- NbCu$_{2}$Al in P4/mmm: GGA-PBEsol (remark: without LO-TO splitting) top zone-centre optical mode 294 cm^-1
- PdSiSe$_{3}$ in C2/m, ε_[100] = -2%, uniaxial: evGW0@r²SCAN calculated E$_{g}$^dir 2.379 eV
- CdHg2Zn2S5 in R3m: MACE-MPA-0+D3(BJ) (machine-learned potential) mean atomic volume 23.1 Å3/atom
- Ni$_{2}$Fe$_{2}$Co$_{2}$Pd in Pm, ordering with Pm symmetry, 46% of pairs unlike: HSE06 near-Fermi-level density of states (DOS, window half-width ≈ 0.4 eV) 0.358 states/eV per atom, electron spin polarization in an energy window around E$_{F}$ -41.41 %, largest local magnetic moment (spin contribution) 3.248 Bohr magnetons
- Y2ScAlO6 in C2/m: CAM-B3LYP calculated E$_{g}$^dir 9.130 eV
- CoAg$_{2}$Cu in P4/mmm: BEEF-vdW mean atomic volume 15.2 Å3/atom
- TiMn2 in Fd-3m, spins parallel: r²SCAN calculated band gap 0.00 eV
- WTi$_{3}$S$_{7}$Te in Pm: r²SCAN+rVV10 mean atomic volume 20.1 Å3/atom
- tetragonal perovskite strontium hafnium oxide: r²SCAN calculated E$_{g}$^dir 4.706 eV; vs experiment: SrHfO3 (Pnma): band gap 6.1 eV (film, spectroscopic ellipsometry)
- WMo2O8 in P-3m1: LDA calculated band gap 0.00 eV
- TaCrW$_{2}$C$_{3}$ in R3m, at the lattice parameters of TaNbW$_{2}$C$_{3}$: v2-sregTM calculated band gap 0.00 eV
- Ru$_{2}$CuAl$_{6}$ in C2/m: GGA-PBEsol near-Fermi-level density of states (DOS, window half-width ≈ 0.2 eV) 0.212 states/eV per atom